DFT results

formula & symmetry & theory & average volume per atom [Å3/atom] & measured \\
\hline
barium hafnium sulfide (Ba$_4$Hf$_3$S$_{10}$) & No. 139 & PET-MAD-S 1.6 (machine-learned potential) & 26 & - \\
C$_{10}$H$_8$BCl$_2$N$_2$ & No. 2 & r2SCAN+D3(BJ) & 11 & volume 11.18 Å³/atom (100 K, diffraction) \\